First-principles data

With HSE06, we obtain for Tl<sub>3</sub>PaS<sub>4</sub> [I-43m] a theoretical VBM–CBM gap of 1.58 eV.

Calculations on V<sub>2</sub>CrSi [Ama2] with r2SCAN yield a formation energy per atom of -0.44 eV/atom.

With HSEsol, we obtain for Tl<sub>4</sub>CdF<sub>6</sub> [R-3] a theoretical smallest direct gap of 4.58 eV, a density of 7.48 g/cm³ and an energy relative to the most stable decomposition products of 26 meV per atom.

With PBE, we obtain for RhZn<sub>2</sub> [Cmcm] an atomic volume of 13.9 Å3/atom.

With r2SCAN+rVV10, we obtain for RbInSb<sub>2</sub> [I-42d] a formation energy per atom of -0.41 eV/atom.

With r2SCAN+rVV10, we obtain for CoMn<sub>2</sub>O<sub>4</sub> [Cm] a formation energy per atom of -1.86 eV/atom.

Calculations on KFeIO<sub>6</sub> [P312] with r2SCAN yield an atomic volume of 14.5 Å3/atom.

With HSE06, we obtain for Ba<sub>2</sub>OTe [I4/mcm] a theoretical smallest direct gap of 1.16 eV. Experiment gives Ba2OTe (P4/nmm) an optical gap of 3.0 eV (approximate value).

With PBE, we obtain for ZrReSi [I4/mmm] a formation energy per atom of -0.59 eV/atom.

Calculations on Li3Co2H9 [P-3m1] with r2SCAN yield a formation energy per atom of -0.25 eV/atom.

With r2SCAN, we obtain for Mg<sub>4</sub>VO<sub>5</sub> [R-3m] a bulk modulus B of 171 GPa.

With r2SCAN+U, we obtain for Cs2MnPdF6 [Fm-3m] an atomic volume of 16.4 Å3/atom.

Calculations on Rb₂HgSnTe₄ [I-42m, no. 121] with HSEsol yield an atomic volume of 35.5 Å3/atom. In the lab, it shows a volume of 35.31 Å³/atom (100 K, diffraction).

Calculations on K<sub>4</sub>Cr<sub>5</sub>O<sub>10</sub> [R-3m] with r2SCAN yield a density of 4.27 g/cm³, an energy relative to the most stable decomposition products of 85 meV per atom, a cohesive energy per atom of 4.71 eV/atom and a DOS at the Fermi level of 0.24 per eV per atom.

With r2SCAN+rVV10, we obtain for Na<sub>2</sub>BiAs [P2<sub>1</sub>/c] a formation energy per atom of -0.41 eV/atom.

With rev-vdW-DF2, we obtain for TlOH [P2<sub>1</sub>] an energy per unit area required to peel a layer from the bulk of 14.1 meV/Å^2, an IP of the freestanding monolayer of 5.48 eV, an areal magnetization of an isolated monolayer of 0 μB per nm², a theoretical difference between the minimum direct gap and the fundamental band gap of the freestanding monolayer of 0.29 eV and a theoretical bandgap difference ΔE<sub>g</sub> (isolated layer minus bulk crystal) of 1.39 eV.